Calculated properties

- CdMg3S4 (R3m, #160), at 0.5 GPa: HSE12 computed smallest direct gap 3.665 eV
- BiCa2Mg2P2SbSr2 (Cm, #8): DFT-HSE06 volume 29.0 Å³ per atom
- AgLaLi2P2 (P-3m1, #164), +3% uniaxial strain along [0001], other dimensions held: Hartree-Fock computed band gap 5.95 eV
- zircon-type ScVO4 (I41/amd): TASK computed smallest direct gap 3.452 eV; vs experiment: optical gap 3.49 eV (77 K, lowest band of the luminescence excitation spectrum)